Computed values

[r²SCAN] PdNi5 in C2/m, on the lattice of FeNi5: net spin moment = 0.65 μB/atom
[MACE-MPA-0 (machine-learned potential)] CoAuCuBi3 in P-3m1, -1.6% biaxial strain in the (11-20) plane: strain energy per atom = 3.587 meV/atom, mean in-plane stress (negative in compression) = -1.632 GPa
[r2SCAN+D3(BJ)] C₁₂H₆Se₆ in C2/c (remark: doubtful: two programs disagree under rVV10): volume per atom = 15.2 Å3/atom; vs experiment: volume = 16.01 Å³/atom (295 K, diffraction)
[PBEsol] MnNaCs₂H₆ in P-3m1, all spins aligned parallel: net spin moment = 0.20 μB/atom